DFT results

DFT-LDA run on cuprite (cuprous oxide) finished: bulk modulus = 149 GPa; vs experiment: bulk modulus = 112 GPa (cuprite, simple cubic, quoted earlier experiment)
MACE-MPA-0 (machine-learned potential) run on WTeO₆ (space group P4/mmm, tetragonal) finished: bulk modulus = 167 GPa
MACE-MPA-0 (machine-learned potential) run on MgIn₃ (space group Pm3̄m, cubic), cell parameters taken from NaIn₃ finished: bulk modulus = 25 GPa
DFT (PBEsol) run on cubic barium zirconate (remark: doubtful: two programs disagree under PBEsol) finished: bulk modulus = 163 GPa
PET-OMAD-S (machine-learned potential) run on Ta₂Nb₃P₅ (space group R3̄m, rhombohedral) finished: bulk modulus = 175 GPa
PET-MAD-S 1.6 (machine-learned potential) run on Cd₄S₃Te (space group P3m1, trigonal) finished: bulk modulus = 53 GPa
PET-OMat-S (machine-learned potential) run on AuCuIn2Sn4 (space group P-3m1) finished: bulk modulus = 32 GPa
SevenNet-l3i5+D3(BJ) (machine-learned potential) run on Cs₂GeCl₃I₃ (space group R3m, rhombohedral) finished: bulk modulus = 13 GPa
DFT-LDA run on modified-fluorite ruthenium dioxide finished: bulk modulus = 343 GPa; vs experiment: bulk modulus = 399 GPa (cubic Pa-3)
DFT (r2SCAN) run on NaLi5Sb2 (space group P3m1) finished: bulk modulus = 28 GPa
SevenNet-0 (machine-learned potential) run on Mg₂CdCaO₄ (space group Cm, monoclinic) finished: bulk modulus = 86 GPa
PET-OMat-S (machine-learned potential) run on TaNiSi (space group F4̄3m, cubic) finished: bulk modulus = 196 GPa
Stillinger-Weber (force field) run on Cd₄S₂SeTe (space group Pm, monoclinic) finished: bulk modulus = 54 GPa
DFT-LDA run on cinnabar (mercury sulfide) finished: bulk modulus = 39 GPa; vs experiment: bulk modulus = 19.4 GPa (cinnabar, diamond-anvil powder XRD)
PET-OMat-S (machine-learned potential) run on InAlAs2 (space group P-4m2), on the lattice of InAlP2 finished: bulk modulus = 96 GPa
DFT (PBEsol) run on Sr₂ScNbO₆ (space group P4/mmm, tetragonal) finished: bulk modulus = 162 GPa
PET-MAD-S 1.6 (machine-learned potential) run on Ta₃Ti₂V₂C₇ (space group R3̄m, rhombohedral) finished: bulk modulus = 235 GPa
PET-OMat-S (machine-learned potential) run on YGa2N3 (space group P3m1) (remark: doubtful: the cell is unstable against strain in DFT) finished: bulk modulus = 128 GPa
WC run on GaScO₃ (space group R3̄c, rhombohedral) finished: bulk modulus = 161 GPa
PET-OMAD-S (machine-learned potential) run on Zr₃Si₃N₈ (space group R3, rhombohedral) finished: bulk modulus = 158 GPa
DFT (PBEsol) run on B₂NP (space group P3m1, trigonal) finished: bulk modulus = 224 GPa
DFT (PBE) run on SnGe (space group Pmma, orthorhombic) finished: bulk modulus = 45 GPa
PET-OMat-S (machine-learned potential) run on In₂BAlAs₄ (space group P3m1, trigonal) finished: bulk modulus = 61 GPa
PET-OMat-S (machine-learned potential) run on PdAl₂Si₂ (space group P3̄m1, trigonal) finished: bulk modulus = 88 GPa
DFT (PBEsol) run on B₄N₃P (space group P3m1, trigonal) finished: bulk modulus = 260 GPa
DFT (PBEsol) run on MgZnSi2O6 (space group R3) finished: bulk modulus = 199 GPa
MACE-MPA-0 (machine-learned potential) run on Ge₂V₃C₃Sn₂ (space group P3m1, trigonal) finished: bulk modulus = 93 GPa
DFT (r2SCAN) run on Sr₂InSbO₆ (space group P4/mmm, tetragonal), cell parameters taken from Ba₂InSbO₆ finished: bulk modulus = 114 GPa
PET-MAD-S 1.6 (machine-learned potential) run on CaMgS₂ (space group P4/mmm, tetragonal) finished: bulk modulus = 67 GPa
Stillinger-Weber (force field) run on Hg₄S₃Te (space group P3m1, trigonal) finished: bulk modulus = 60 GPa
SevenNet-l3i5+D3(BJ) (machine-learned potential) run on YTaBr₇F (space group P1, triclinic) finished: bulk modulus = 12 GPa
MACE-MPA-0 (machine-learned potential) run on NbSi₃C₂Ge₂ (space group P3m1, trigonal) finished: bulk modulus = 130 GPa